Pb2SeTe in C2/m, In substituting for Pb (site 2 of 2), 1 in 18 by DFT-r2SCAN (remark: doubtful: the cells may differ in a second way, such as a distortion that only some of them made, so their differences needn't come from the stated change) → unit cell dimension a 7.762 Å, b-axis lattice constant 13.49 Å, c-axis lattice parameter 7.858 Å, mean distance between the dopant and its 6 nearest neighbours 3.149 Å, relative change in mean atomic volume 0.355 %
Ga3B2NP4 in R3m by DFT-r2SCAN → unit cell dimension a 3.459 Å, c-axis lattice parameter 43.11 Å, crystallographic density Dx 4.112 g/cc, average distance from each atom to its closest neighbor 2.024 Å, shortest interatomic contact 1.945 Å
stannite copper cadmium tin sulfide in I-42m, Se_Cd, 1 in every 4 substituted by DFT-r2SCAN → unit cell dimension a 5.613 Å, c-axis lattice parameter 10.85 Å, mean distance between the dopant and its 4 nearest neighbours 2.707 Å, relative change in mean atomic volume 0.719 %
CaLaPt4 in F-43m by DFT-r2SCAN → unit cell dimension a 7.741 Å
scandium fluoride in R-3c by DFT-PBEsol → unit cell dimension a 5.676 Å, c-axis lattice parameter 13.92 Å
hafnium ditelluride in P6_3mc by r2SCAN+D3(BJ) → unit cell dimension a 3.971 Å, c-axis lattice parameter 13.73 Å
CaYRhPd in F-43m, Au_Pd, 1 in every 8 substituted by DFT-r2SCAN → unit cell dimension a 6.904 Å, mean distance between the dopant and its 8 nearest neighbours 3.015 Å, relative change in mean atomic volume 0.514 %
YNiSn in P-62m by DFT-r2SCAN → unit cell dimension a 7.252 Å, c-axis lattice parameter 3.918 Å, crystallographic density Dx 7.434 g/cc, average distance from each atom to its closest neighbor 2.790 Å, shortest interatomic contact 2.698 Å
CsCuCdSe2 in Cmme by DFT-r2SCAN → unit cell dimension a 6.685 Å, b-axis lattice constant 14.69 Å, c-axis lattice parameter 6.118 Å
TiAl3-type Pd3In in I4/mmm, Y substituting for In, 12.5% Y by DFT-r2SCAN → unit cell dimension a 4.122 Å, c-axis lattice parameter 7.604 Å, mean distance between the dopant and its 12 nearest neighbours 2.867 Å, relative change in mean atomic volume 1.050 %
A15 V3Sb, Ge_Sb, 1 in every 8 substituted by DFT-r2SCAN → unit cell dimension a 4.886 Å, mean distance between the dopant and its 12 nearest neighbours 2.667 Å, relative change in mean atomic volume -1.163 %
hcp Au in P63/mmc by DFT-r2SCAN → unit cell dimension a 2.899 Å, c-axis lattice parameter 4.848 Å, crystallographic density Dx 18.54 g/cc, average distance from each atom to its closest neighbor 2.899 Å, shortest interatomic contact 2.899 Å [observed: a = 2.9, c = 4.88 Å (diffraction); Au (ccp, Fm-3m): density = 19.32 g/cm³ (293 K)]
BaCeI4 in C2/c by DFT-PBEsol → unit cell dimension a 10.20 Å, b-axis lattice constant 14.87 Å [observed: b = 14.98 Å (single crystal, single-crystal X-ray diffraction, on the paper's own axes)]
FeSi-type PdAl, Fe_Al, 1 in every 16 substituted by DFT-r2SCAN → unit cell dimension a 4.865 Å, mean distance between the dopant and its 7 nearest neighbours 2.628 Å, relative change in mean atomic volume 0.011 %
Ga5Al3As4Sb4 in Cm, Hg substituting for Ga (site 4 of 5), 20% Hg by DFT-r2SCAN → unit cell dimension a 27.95 Å, b-axis lattice constant 4.165 Å, c-axis lattice parameter 7.242 Å, mean distance between the dopant and its 4 nearest neighbours 2.734 Å, relative change in mean atomic volume 1.590 %
C15 LaRh2, Au_Rh, 1 in every 16 substituted by DFT-r2SCAN → unit cell dimension a 7.678 Å, mean distance between the dopant and its 6 nearest neighbours 2.738 Å, relative change in mean atomic volume 1.042 %
V3Cu in Pm-3n, Mo_V, 1 in every 24 substituted by DFT-PBEsol → unit cell dimension a 4.659 Å, mean distance between the dopant and its 14 nearest neighbours 2.725 Å, relative change in mean atomic volume 0.624 %
lithium yttrium tungstate in P2/c by DFT-HSE06 → unit cell dimension a 4.957 Å, b-axis lattice constant 5.968 Å, c-axis lattice parameter 10.92 Å, lattice angle β of the conventional cell 114.5 ° [observed: a = 5.004 Å (single crystal, 300 K, single-crystal X-ray diffraction, on the paper's own axes)]
SrMg4Zn in Pmma by DFT-r2SCAN → unit cell dimension a 8.613 Å, b-axis lattice constant 4.462 Å, c-axis lattice parameter 7.966 Å
Ba3V2O8 in R-3m, P substituting for O (5-fold site), 12.5% P by DFT-HSE06 → unit cell dimension a 6.525 Å, c-axis lattice parameter 20.82 Å, mean shortest interatomic distance from the doping site 2.265 Å, relative change in mean atomic volume 16.49 %
La3FeAl3Si2 in P31m by DFT-r2SCAN → unit cell dimension a 7.146 Å, c-axis lattice parameter 4.406 Å
CsAgS3 in C2/c by DFT-r2SCAN → unit cell dimension a 6.141 Å, b-axis lattice constant 13.37 Å, c-axis lattice parameter 7.600 Å, crystallographic density Dx 3.909 g/cc, average distance from each atom to its closest neighbor 2.443 Å, lattice angle β of the conventional cell 113.4 °
Ni3InSn2 in P6/mmm, Mg substituting for In, 1 in 6 by DFT-r2SCAN → unit cell dimension a 5.276 Å, c-axis lattice parameter 4.218 Å, mean distance between the dopant and its 6 nearest neighbours 2.646 Å, relative change in mean atomic volume -0.308 %
NbAu4 in R-3m by DFT-r2SCAN → unit cell dimension a 2.916 Å, c-axis lattice parameter 35.87 Å, crystallographic density Dx 16.61 g/cc, average distance from each atom to its closest neighbor 2.896 Å, shortest interatomic contact 2.883 Å